Simulation summary

Cs2UI4Br2 (I4/mmm, tetragonal) by DFT (PBEsol) -> D_calc 5.069 g/cm³, average nearest-neighbour interatomic distance 3.134 angstrom, unit-cell parameter a 8.304 angstrom, length of lattice vector c 11.13 angstrom, mean nearest-neighbor distance d_NN(Br) 2.719 angstrom, mean nearest-neighbor distance d_NN(I) 2.990 angstrom
Mn5Co6Ge (Immm, orthorhombic), Ge(Mn)^{0} (site 2 of 3), 24-atom cell, from the pure elements by r2SCAN meta-GGA -> ΔE_f -0.09 eV
CuAu-ordered copper indium sulfide, As(In), 1 in 8 by HSE06 hybrid DFT -> calculated widest gap in the density of states around E_F 1.396 eV, calculated energy of the lowest unoccupied state relative to the highest occupied state 1.396 eV; vs measured: undoped CuInS2 (chalcopyrite): band gap 1.5 eV (direct, rounded value)
Sc2CrH6(111) surface (Fm-3m, cubic), 11.2 Å film by DFT-LDA -> E_vac − E_CBM 2.69 eV
NaBiHf2O6 (C2/m, monoclinic), Na(Hf)^{0}, 30-atom cell, from the pure elements by r2SCAN meta-GGA (remark: doubtful) -> ΔE_f 7.65 eV
KCO2H (Cmcm), (100) surface, 8.8 Å film by HISS -> ionization potential (IP) 8.71 eV
ZnMoO4 (P2/c), Se substituting for Mo, 1 in 4 by HSE06 hybrid DFT -> calculated widest gap in the density of states around E_F 3.376 eV, calculated energy of the lowest unoccupied state relative to the highest occupied state 3.376 eV; vs measured: undoped ZnMoO4 (wolframite, P2/c): band gap 3.22 eV
half-Heusler TiPtGe, Mo(Pt), 1 in 8 by r2SCAN meta-GGA -> total magnetic moment per cell 4 μ_B, maximum atom-resolved spin moment 0.761 μ_B
Hf4ZrSe10 (C2/m), sheet, 1 layer by HSE06+D3 -> E_vac − E_CBM 4.85 eV
Co2ZnSn4 (R-3m, rhombohedral) by r2SCAN meta-GGA -> volume per atom 19.1 A^3/atom
Zr2IrZn(010) surface (P21/m, monoclinic), 4.3 Å film by optB88-vdW -> electron work function 3.44 eV
NiSb2 (Pa-3), (001) surface, 12.4 Å film by r2SCAN meta-GGA -> electron work function 4.05 eV
barium orthovanadate (R-3m, rhombohedral) by SOGGA -> calculated widest gap in the density of states around E_F 3.742 eV, calculated energy of the lowest unoccupied state relative to the highest occupied state 3.742 eV; vs measured: band gap 3.57 eV (powder, UV-vis diffuse reflectance)
inverse perovskite Sr3GeO (Pnma, orthorhombic), Sb(Ge), 25% Sb by r2SCAN meta-GGA -> unit-cell parameter a 7.138 angstrom, unit cell dimension b 10.19 angstrom, length of lattice vector c 7.138 angstrom, average distance from the impurity site to the 8 nearest atoms 3.516 angstrom, relative variation of the volume per atom 0.644 %
Sc5Pd4Zn(110) surface (P4/mmm, tetragonal), 6.9 Å film by r2SCAN meta-GGA -> average DOS within approximately ±0.2 eV of the Fermi level 0.772 states/eV per atom
orthorhombic YFeO3 (Pnma) by r2SCAN meta-GGA -> magnetic moment per atom 1.00 μB/atom